Q: What does r2SCAN+U give for FeInO3 in Pnma, No. 62?
A: The maximum magnetic moment on an individual atom is 3.95 μ_B, the net magnetization is 0.00 T and the energy gain of the FM state over the most stable alternative spin configuration is -183 meV per magnetic atom.

Task: estimate the r2SCAN+U result for AlMoO3 in P-6m2, No. 187.
Answer: maximum magnetic moment on an individual atom 1.77 μ_B, net magnetization 0.00 T and energy gain of the FM state over the most stable alternative spin configuration -99 meV per magnetic atom

Q: What does r2SCAN+U give for Ca2AgNi2V2O8(AsO4) in I4_1/acd, No. 142 (remark: the magnetic order is undecided)?
A: The maximum magnetic moment on an individual atom is 1.70 μ_B, the net magnetization is 0.20 T and the energy gain of the FM state over the most stable alternative spin configuration is 0.0 meV per magnetic atom.

Task: estimate the DFT (r2SCAN) result for Li8Cr3Si6F6 in I4/mmm, No. 139 (remark: the magnetic order is undecided).
Answer: maximum magnetic moment on an individual atom 0.94 μ_B, net magnetization 0.10 T, spin polarization ratio at the Fermi energy (absolute value) 93 % and energy gain of the FM state over the most stable alternative spin configuration 0.0 meV per magnetic atom

Task: estimate the DFT (r2SCAN) result for Sr6Mg23In in Fm-3m, No. 225.
Answer: maximum magnetic moment on an individual atom 0.41 μ_B, net magnetization 0.02 T and spin polarization ratio at the Fermi energy (absolute value) 12 %

Q: What does DFT (r2SCAN) give for Co2BeB2 in Cmmm, No. 65?
A: The maximum magnetic moment on an individual atom is 0.81 μ_B, the net magnetization is 0.00 T, the spin polarization ratio at the Fermi energy (absolute value) is 0.00 % and the energy gain of the FM state over the most stable alternative spin configuration is -17 meV per magnetic atom.

Q: What does r2SCAN+U give for AcCrO4 in P21/c?
A: The maximum magnetic moment on an individual atom is 0.77 μ_B, the net magnetization is 0.13 T and the energy gain of the FM state over the most stable alternative spin configuration is 1 meV per magnetic atom.

Task: estimate the HSEsol result for CuNiO2 in I4_1/amd, No. 141.
Answer: maximum magnetic moment on an individual atom 1.65 μ_B, net magnetization 0.00 T and energy gain of the FM state over the most stable alternative spin configuration -92 meV per magnetic atom

Task: estimate the DFT (r2SCAN) result for PaMn2 in P6_3/mmc, No. 194.
Answer: maximum magnetic moment on an individual atom 3.31 μ_B, net magnetization 0.44 T and spin polarization ratio at the Fermi energy (absolute value) 23 %

Q: What does DFT (r2SCAN) give for LiCuFeSnS4 in Pc, No. 7?
A: The maximum magnetic moment on an individual atom is 3.26 μ_B, the net magnetization is 0.00 T and the energy gain of the FM state over the most stable alternative spin configuration is -5 meV per magnetic atom.

Task: estimate the r2SCAN+U result for La7Mo7O30 in P-1, No. 2 (remark: the magnetic order is undecided).
Answer: maximum magnetic moment on an individual atom 0.54 μ_B, net magnetization 0.06 T and energy gain of the FM state over the most stable alternative spin configuration 0.0 meV per magnetic atom

Task: estimate the hybrid DFT (HSE06) result for beta-MnO2 in P4_2/mnm, No. 136.
Answer: maximum magnetic moment on an individual atom 2.53 μ_B, net magnetization 0.00 T and energy gain of the FM state over the most stable alternative spin configuration -30 meV per magnetic atom
Experiment gives MnO2 (P42/mnm) an ordered moment of 2.34 μB (for Mn).

Q: What does DFT (r2SCAN) give for Ba3IrO6 in C2/m, No. 12?
A: The maximum magnetic moment on an individual atom is 1.19 μ_B, the net magnetization is 0.00 T and the energy gain of the FM state over the most stable alternative spin configuration is -28 meV per magnetic atom.

Q: What does DFT (r2SCAN) give for Gd2W3O12 in P213 (remark: the magnetic order is undecided)?
A: The maximum magnetic moment on an individual atom is 6.86 μ_B, the net magnetization is 0.00 T and the energy gain of the FM state over the most stable alternative spin configuration is 0.0 meV per magnetic atom.

Task: estimate the r2SCAN+U result for CrTiO3 in Cc, No. 9.
Answer: maximum magnetic moment on an individual atom 2.37 μ_B, net magnetization 0.46 T and energy gain of the FM state over the most stable alternative spin configuration -39 meV per magnetic atom

Task: estimate the r2SCAN+U result for NiPtRhIrO6 in R3, No. 146 (remark: the magnetic order is undecided).
Answer: maximum magnetic moment on an individual atom 1.66 μ_B, net magnetization 0.22 T and energy gain of the FM state over the most stable alternative spin configuration 0.0 meV per magnetic atom

Q: What does DFT (r2SCAN) give for V2Co3Sn2 in R3m, No. 160 (remark: the magnetic order is undecided)?
A: The maximum magnetic moment on an individual atom is 1.46 μ_B, the net magnetization is 0.34 T, the spin polarization ratio at the Fermi energy (absolute value) is 100 % and the energy gain of the FM state over the most stable alternative spin configuration is 3 meV per magnetic atom.

Task: estimate the hybrid DFT (HSE06) result for Mn3TaO8 in Immm, No. 71.
Answer: maximum magnetic moment on an individual atom 3.26 μ_B, net magnetization 0.00 T and energy gain of the FM state over the most stable alternative spin configuration -10 meV per magnetic atom

Q: What does r2SCANh give for Sr6PbFe4O10Br4Cl2 in P-4m2, No. 115?
A: The maximum magnetic moment on an individual atom is 3.75 μ_B, the net magnetization is 0.00 T and the energy gain of the FM state over the most stable alternative spin configuration is -311 meV per magnetic atom.

Task: estimate the DFT (r2SCAN) result for KHfSb in P4/nmm, No. 129.
Answer: maximum magnetic moment on an individual atom 0.36 μ_B, net magnetization 0.00 T, spin polarization ratio at the Fermi energy (absolute value) 0.00 % and energy gain of the FM state over the most stable alternative spin configuration -20 meV per magnetic atom

Q: What does DFT (r2SCAN) give for V2Fe4GeSi in R-3m?
A: The maximum magnetic moment on an individual atom is 1.67 μ_B, the net magnetization is 0.00 T, the spin polarization ratio at the Fermi energy (absolute value) is 0.00 % and the energy gain of the FM state over the most stable alternative spin configuration is -85 meV per magnetic atom.

Task: estimate the r2SCAN+U result for Ni(BrO3)2 in Pa-3, No. 205 (remark: the magnetic order is undecided).
Answer: maximum magnetic moment on an individual atom 1.71 μ_B, net magnetization 0.17 T and energy gain of the FM state over the most stable alternative spin configuration 0.0 meV per magnetic atom

Q: What does r2SCAN+U give for SrCoTi2O6 in Pmn2_1, No. 31 (remark: the magnetic order is undecided)?
A: The maximum magnetic moment on an individual atom is 2.59 μ_B, the net magnetization is 0.00 T and the energy gain of the FM state over the most stable alternative spin configuration is 0.0 meV per magnetic atom.

Task: estimate the DFT (r2SCAN) result for NbCo in Pm-3m.
Answer: maximum magnetic moment on an individual atom 1.71 μ_B, net magnetization 0.74 T, spin polarization ratio at the Fermi energy (absolute value) 25 % and energy gain of the FM state over the most stable alternative spin configuration 55.4 meV per magnetic atom

Task: estimate the r2SCAN+U result for Li2CrO3 in C2/m, No. 12.
Answer: maximum magnetic moment on an individual atom 1.67 μ_B, net magnetization 0.00 T and energy gain of the FM state over the most stable alternative spin configuration -7 meV per magnetic atom

Q: What does r2SCAN+U give for Sr2W2O7 in C2/c, No. 15?
A: The maximum magnetic moment on an individual atom is 0.49 μ_B, the net magnetization is 0.16 T and the energy gain of the FM state over the most stable alternative spin configuration is 4 meV per magnetic atom.

Q: What does DFT (r2SCAN) give for Ti2NbSe in P4/nmm, No. 129 (remark: the magnetic order is undecided)?
A: The maximum magnetic moment on an individual atom is 0.30 μ_B, the net magnetization is 0.00 T, the spin polarization ratio at the Fermi energy (absolute value) is 0.00 % and the energy gain of the FM state over the most stable alternative spin configuration is -1 meV per magnetic atom.

Q: What does r2SCAN+rVV10 give for CsGd2CuS4 in Cmcm, No. 63?
A: The maximum magnetic moment on an individual atom is 6.95 μ_B, the net magnetization is 0.00 T and the energy gain of the FM state over the most stable alternative spin configuration is -4 meV per magnetic atom.

Task: estimate the r2SCAN+U result for NiPd3O6 in Pmc21.
Answer: maximum magnetic moment on an individual atom 1.41 μ_B, net magnetization 0.21 T, spin polarization ratio at the Fermi energy (absolute value) 90 % and energy gain of the FM state over the most stable alternative spin configuration 4 meV per magnetic atom

Q: What does DFT (r2SCAN) give for Mn3N in P6_322, No. 182?
A: The maximum magnetic moment on an individual atom is 3.11 μ_B, the net magnetization is 0.00 T, the spin polarization ratio at the Fermi energy (absolute value) is 0.00 % and the energy gain of the FM state over the most stable alternative spin configuration is -100 meV per magnetic atom.

Q: What does DFT (r2SCAN) give for inverse spinel NiCo2O4 in Imma, No. 74?
A: The maximum magnetic moment on an individual atom is 2.51 μ_B, the net magnetization is 0.35 T, the spin polarization ratio at the Fermi energy (absolute value) is 100 % and the energy gain of the FM state over the most stable alternative spin configuration is -104 meV per magnetic atom.
As measured, NiCo2O4 (spinel, Fd-3m) has a saturation moment per atom of 0.214 μB (0 K).

Task: estimate the DFT (r2SCAN) result for GdNiO3 in Pnma, No. 62 (remark: the magnetic order is undecided).
Answer: maximum magnetic moment on an individual atom 6.86 μ_B, net magnetization 1.74 T, spin polarization ratio at the Fermi energy (absolute value) 100 % and energy gain of the FM state over the most stable alternative spin configuration 1 meV per magnetic atom
In the lab, it shows a saturation moment per atom of 1.5 μB (powder, in a saturating field, 2 K, magnetization to 14 T).